Calculated properties

Compound  Space group  Case  Theory  Remark  Result  measured
AlZnY2  P4/mmm  (110) facet, 5.0 Å slab  WC  -  work function 2.62 eV  -
Sn10Ca3Sr3  C2  -  SCAN+rVV10  -  density of states within about 0.4 eV of the Fermi level 0.381 states/eV per atom  -
chalcopyrite BeGeAs2  -  (110) facet, 7.6 Å slab  LDA  -  electron affinity 4.79 eV  -
FeLaGe3  I4mm  -  PET-OMat-S (machine-learned potential)  -  volume 19.1 Å³ per atom  volume = 19.01 Å³/atom (295 K, diffraction)
antiperovskite InSc3N  -  -  r2SCAN  -  volume 17.8 Å³ per atom  volume = 17.60 Å³/atom (diffraction)
SrIr2P2  P32  Pt substituting for Ir (site 2 of 2), 1 in 18  BEEF-vdW  doubtful: it includes the strain energy of another functional's geometry  substitution energy 0.34 eV  -
Mg3Ca2SrO6  C2/m  -  PBEsol  -  formation energy -2.76 eV per atom  -
Ti2ScBa3O9  P-3m1  -  r2SCAN  -  density of states within about 0.4 eV of the Fermi level 0.436 states/eV per atom; spin polarisation near the Fermi level -45.03 %; largest spin moment on one atom 0.201 μB  -
Zn2SrK2S4  C2/m  neutral point defect Sr_K, 27-atom supercell, referenced to the pure elements  HSE06  doubtful: it includes the strain energy of another functional's geometry  formation energy 0.62 eV  -
DySI  Pmmn  sheet, 1 layer  r2SCAN+D3(BJ)  not the ground state  electron affinity 5.95 eV  -
Pt2NiSi4  R-3m  (11-20) surface, 9.4 Å film  HSE12s  -  density of states within about 0.2 eV of the Fermi level 0.330 states/eV per atom  -
Co3Ti  R-3m  (0001) facet, 12.3 Å slab  BEEF-vdW  doubtful  magnetic moment 0.68 μB per atom  -
CeOBiS2  P4/nmm  -  HSE06  -  density of states within about 0.2 eV of the Fermi level 0.315 states/eV per atom; spin polarisation near the Fermi level 61.20 %; largest spin moment on one atom 0.815 μB  -
InAuCo  P3m1  -  MACE-MPA-0 (machine-learned potential)  -  elastic constant C11 181.1 GPa; elastic constant C12 109.1 GPa; elastic constant C13 83.38 GPa; elastic constant C33 172.9 GPa; elastic constant C44 21.89 GPa  -
GaZn2Y  P63/mmc  (10-10) facet, 3.7 Å slab  HSE06  doubtful: it includes the strain energy of another functional's geometry  surface energy 1.39 J/m²  -
M-type LuTaO4  C2/c  Hf substituting for Lu, 1 in 4  PBEsol  doubtful: the moment doesn't fit the electron count, so bands are partly filled on this k-mesh  net spin moment of the cell 0.800 μB; largest spin moment on one atom 0.200 μB  -
GaCuZr4  P4/mcc  -  r2SCAN+rVV10  doubtful: the average over energy may be far from the value at the Fermi level itself, and can even change the other way  density of states within about 0.4 eV of the Fermi level 1.131 states/eV per atom  -
PdCuIn4  I422  neutral N interstitial, 24-atom cell  mBEEF  doubtful  density of states within about 0.4 eV of the Fermi level 0.326 states/eV per atom  -
HfCrP  Pnma  -  vdW-DF-cx  -  density of states within about 0.4 eV of the Fermi level 0.852 states/eV per atom; spin polarisation near the Fermi level 31.04 %; largest spin moment on one atom 0.863 μB  -
CoRaTeO6  P312  neutral point defect Cu_i, 27-atom supercell  r2SCAN  -  density of states within about 0.4 eV of the Fermi level 0.200 states/eV per atom; spin polarisation near the Fermi level -79.86 %; net spin moment of the cell 2.001 μB; largest spin moment on one atom 0.560 μB  -
CuBaAs  I41md  point defect S_As, 1/10 substitution  HSE06  -  substitution energy -0.32 eV  -
SnGe5  C2221  Ga substituting for Ge (site 2 of 4), 1 in 20  r2SCAN+SOC  -  density of states within about 0.4 eV of the Fermi level 0.145 states/eV per atom  -
HfScBa2O6  Fm-3m  neutral point defect Sc_Ba, 30-atom supercell  r2SCAN  -  mean outward shift of the defect site's first shell of neighbours -0.035 Å; largest shift of a host atom 0.533 Å  -
SnPt3Ca2  R-3m  point defect Fe_Pt, 1/12 substitution  PBEsol+DMFT  -  largest lasting moment of a d shell in the paramagnet 2.266 μB; largest instantaneous moment of a d shell 2.541 μB  -